First-principles data

PBE+D3(BJ) predicts that 2H-TaS2 (space group P63/mmc) has a formation energy of -1.2 eV/atom. As measured, it has a formation enthalpy of -354 kJ/mol, or -1.223 eV/atom (powder, Kubaschewski's thermochemical tables).
BLYP predicts that the (0001) surface of LuAl3 (space group P63/mmc) (9.2 Å film) has a density of states within about 0.2 eV of the Fermi level of 0.668 states/eV per atom.
PBE+D3(BJ) gives a sheet of InTe an electron affinity of 3.9 eV.
PBE gives a neutral Si vacancy in In2Si2O7 (space group C2/m) (33-atom cell) a net spin moment of the cell of 4 μB.